With DFT (r2SCAN), we obtain for PdRu (P-6m2) (3 + 3 superlattice) a density of electronic states g(E) within roughly 0.4 eV on either side of the Fermi level of 1.048 states/eV per atom.
With DFT-PBEsol, we obtain for rock salt SnSe a V/N of 26.3 Å^3/atom. Experimentally, it has a volume of 27.27 Å³/atom (diffraction).